Task: estimate the DFT (PBE) result for hexagonal SiO$_{2}$ (space group P6$_{3}$22) (-1.2% biaxial strain in the (10-10) plane).
Answer: calculated band gap 5.47 eV
When unstrained SiO2 (phase not stated) is measured, the band gap is 9.0 eV (indirect).

Task: estimate the r²SCAN+rVV10 result for tetragonal Be$_{12}$Co (space group I4/mmm).
Answer: calculated band gap 0.00 eV

Task: estimate the DFT (PBE) result for monoclinic Ca$_{4}$IBr$_{7}$ (space group Cm).
Answer: calculated band gap 3.97 eV

Q: What does LAK give for CdSnO3 (space group R32) (+3% biaxial strain in the (11-20) plane)?
A: The calculated band gap is 1.02 eV.
In the lab, unstrained CdSnO3 (perovskite) shows a band gap of 3.0 eV.

Task: estimate the hybrid DFT (HSE06) result for 2H-SiC (space group P6$_{3}$mc) (started as wurtzite).
Answer: calculated band gap 3.19 eV
In experiments on it, the band gap is 3.2 eV (2H).

Task: estimate the hybrid DFT (HSE06) result for Y2InGaO6 (space group P-3m1).
Answer: calculated band gap 2.67 eV

Task: estimate the DFT (PBE) result for Sr2SnZrO6 (space group Pmm2).
Answer: calculated band gap 1.97 eV

Task: estimate the DFT (PBE) result for trigonal Ni$_{2}$Co$_{3}$AgAl$_{6}$ (space group P-3m1).
Answer: calculated band gap 0.00 eV

Q: What does r²SCAN+D4 give for InAlO3 (space group R-3c)?
A: The calculated band gap is 2.78 eV.

Task: estimate the GW (G₀W₀@PBE) result for trigonal Al$_{2}$GaP$_{2}$As (space group P3m1).
Answer: calculated band gap 1.80 eV

Q: What does DFT (r2SCAN) give for tetragonal SmSbTe (space group P4/nmm) (+1.5% shear strain between [110] and [001])?
A: The calculated band gap is 0.00 eV.

Q: What does DFT (PBE) give for ilmenite-type MgSnO$_{3}$ (at 3 GPa)?
A: The calculated band gap is 2.93 eV.
Experimentally, MgSnO3 (phase not stated) has an optical gap of 3.38 eV (film, direct allowed, spray-deposited from 1:1 Mg:Sn solution, annealed at 500 C, Tauc plot).

Q: What does rSCAN give for rhombohedral In$_{5}$P$_{4}$As (space group R3m) (+3% biaxial strain in the (0001) plane)?
A: The calculated band gap is 0.26 eV.

Task: estimate the HSE03 result for Li2VTe2 (space group P-4m2).
Answer: calculated band gap 0.00 eV

Task: estimate the DFT (PBE) result for monoclinic TiTaGe$_{2}$Si$_{2}$ (space group C2).
Answer: calculated band gap 0.00 eV

Task: estimate the DFT (PBE) result for tetragonal Zr$_{2}$Ge$_{2}$TeO (space group P4mm) (at 5 GPa).
Answer: calculated band gap 0.00 eV

Q: What does HSE06@PBE give for tetragonal HgClI (space group P-4m2) (+3% shear strain between [100] and [001])?
A: The calculated band gap is 1.64 eV.

Task: estimate the DFT (PBE) result for rhombohedral KAsF$_{6}$ (space group R-3) (-3% uniaxial strain along [11-20]).
Answer: calculated band gap 4.86 eV

Q: What does DFT (PBE) give for tetragonal Ge$_{2}$SiN$_{4}$ (space group I-42d) (+1% biaxial strain in the (001) plane)?
A: The calculated band gap is 2.02 eV.

Task: estimate the DFT (PBE) result for hexagonal TaP (space group P-6m2).
Answer: calculated band gap 0.00 eV
As measured, TaP (I41md) has a band gap of 0 eV (metallic, no gap).

Task: estimate the hybrid DFT (HSE06) result for CsI (space group Fm-3m) (-1.5% biaxial strain in the (001) plane).
Answer: calculated band gap 5.07 eV
As measured, unstrained CsI (Pm-3m) has a band gap of 6.2 eV.

Task: estimate the DFT (LDA) result for Ca2SbH (space group P-6m2) (at 6 GPa).
Answer: calculated band gap 1.33 eV

Task: estimate the GW (G₀W₀@PBE) result for Mg3Sb2 (space group P-3m1).
Answer: calculated band gap 0.55 eV
Measurements on it find a band gap of 0.82 eV (0 K).

Task: estimate the PW91 result for cubic BaZrO3 (space group Pm-3m) (+1.6% uniaxial strain along [111], other dimensions held).
Answer: calculated band gap 3.10 eV
Experimentally, unstrained BaZrO3 (cubic perovskite, Pm-3m) has a band gap of 5.3 eV.